## Ta2NbC3(001) surface (#63), 8.9 Å slab
DFT-r2SCAN results
WF: 3.49 eV

## VMnFeAl(110) surface (#216), 6.0 Å slab
DFT-r2SCAN results
remark: doubtful
magnetization M: 0.88 Bohr magnetons per atom

## RhAs, (100) film, about 11 Å thick
DFT-r2SCAN results
computed band gap E_g: 0.00 eV

## Zr3Pd5 (P4/mmm)
DFT-PBEsol results
elastic constant C33: 282.6 GPa
elastic constant C44: 51.87 GPa
Poisson's ratio (Hill): 0.350
v_L (polycrystal): 4.966 km s⁻¹
aggregate shear-wave velocity V_S: 2.385 km s⁻¹
elastic Debye temperature θ_D: 309.7 K

## Nb12Al3Sn (Pmmm), neutral Al-on-Nb antisite (site 2 of 5), 32-atom cell, from the pure elements
optPBE-vdW results
remark: doubtful: it includes the strain energy of another functional's geometry
formation enthalpy: -0.26 eV

## Ba2AgZn4Al3 (#115), Li replacing Ag, site fraction 1/4
r2SCAN+rVV10 results
ΔE_sub: -0.02 eV

## Mo3S3Se2Te (P3m1), neutral S vacancy (site 2 of 3), 36-atom cell
r2SCANh results
remark: doubtful: the moment doesn't fit the electron count, so bands are partly filled on this k-mesh
total spin magnetic moment of the cell: 1 μB
largest on-site spin moment: 0.373 μB

## TiTaAlC (#187), vanadium replacing Ti, site fraction 1/8
DFT-r2SCAN results
near-Fermi-level density of states (DOS, window half-width ≈ 0.4 eV): 0.338 states/eV per atom

## Y3Au2Al (#123)
PET-MAD-S 1.6 (machine-learned potential) results
volume per atom: 23.3 A^3/atom

## La2TiZnBiAsO2 (#24)
r2SCAN+D3(BJ) results
near-Fermi-level density of states (DOS, window half-width ≈ 0.4 eV): 0.539 states/eV per atom

## FeCo4Ni4(001) surface (#139), 6.9 Å slab
DFT-r2SCAN results
magnetization M: 1.49 Bohr magnetons per atom

## cubic perovskite lead metagermanate
DFT-HSE06 results
volume per atom: 11.3 A^3/atom
experiment: PbGeO3 (R-3): volume = 17.08 Å³/atom (293 K, diffraction)

## YScCSe(11-20) surface (#160), 3.6 Å slab
GW (G₀W₀@r2SCAN) results
computed E_g (direct): 2.458 eV

## MgScNi(10-10) surface (#189), 6.1 Å slab
DFT-HSE06 results
near-Fermi-level density of states (DOS, window half-width ≈ 0.2 eV): 0.587 states/eV per atom

## discandium trisulfide(001) surface (#70), 21.8 Å slab
r2SCAN+D3(BJ) results
CBM depth below vacuum: 4.25 eV

## Y2PtIn(110) surface (#123), 10.0 Å slab
r2SCAN+SOC results
E_surf: 0.96 J/m^2

## ordered Cs0.5Li0.5I(100) surface (#71), 11.7 Å slab
DFT-HSE06 results
computed E_g (direct): 4.588 eV

## CuAs2Se (#156), 2D form, 1 layer thick
HSE06+D3(BJ) results
remark: doubtful
WF: 4.42 eV

## LiGdS2 (#166)
DFT-PBEsol results
magnetization M: 1.75 Bohr magnetons per atom

## scheelite SrWO4 (I41/a), Sc substituting for W, 1 in 10
DFT-r2SCAN results
ΔE_sub: 5.25 eV

## dimagnesium silicate (#164), Cu replacing Si, site fraction 1/6
DFT-r2SCAN results
total spin magnetic moment of the cell: 3 μB
largest on-site spin moment: 1.040 μB

## RuPtP, (110) film, about 8 Å thick
DFT-PBEsol results
computed band gap E_g: 0.00 eV

## Bi2STeI2, 2D form
MGGAC results
remark: doubtful
ionization potential (IP): 6.68 eV

## Ni6Zn8Ga(10-11) surface (#148), 11.1 Å slab
PET-OMat-S (machine-learned potential) results
E_surf: 1.27 J/m^2